compound	symmetry	method	bulk elastic modulus [GPa]	measured
InWO4	Cmmm	r2SCAN+rVV10	220	-
wurtzite-stannite Cu2ZnSiSe4	-	r2SCAN+rVV10	74	-
CrSiF6	P-1	r2SCAN+U	30	-
Hf2ZrN2	P-3c1	r2SCAN	218	-
LiFeAs	P4/nmm	r2SCAN	51	bulk modulus = 57.3 GPa (powder, X-ray diffraction in a helium-loaded diamond anvil cell)
PbFCl-type CaBrF	P4/nmm	r2SCAN	24	-
AlTa2O6	Cmmm	r2SCAN	254	-
MnPdSb6	C2/m	r2SCAN	51	-
BiIn3Te2	P3m1	r2SCAN+rVV10	26	-
ScPd15Cu4	P4/mmm	r2SCAN	174	-
RuCuZn2	P4/mmm	r2SCAN	174	-
K2TeO3	P-3	r2SCAN	27	-
MgTi4N2	Cmcm	r2SCAN	154	-
CdTe2	Pa-3	r2SCAN+rVV10	47	-
RbCu2Sb2	C2/m	r2SCAN+rVV10	33	-
Pb15TiO17	Pmm2	r2SCAN	31	-